First-principles data

Hf3SnO8 (Immm) by HSE06+BSE → refractive index at λ = 589 nm from the Bethe–Salpeter equation 2.078
KLiS (P-6m2, No. 187) by G0W0+BSE → refractive index at λ = 589 nm from the Bethe–Salpeter equation 1.949
MgTa2O6 (Imm2, No. 44) by HSE06+BSE → refractive index at λ = 589 nm from the Bethe–Salpeter equation 2.342 [experiment: MgTa2O6 (P42/mnm): refractive index = 2.07 (in the basal plane, direct focusing in a polarizing microscope)]
BeZn3Se4 (Pm) by HSE06+BSE → refractive index at λ = 589 nm from the Bethe–Salpeter equation 2.790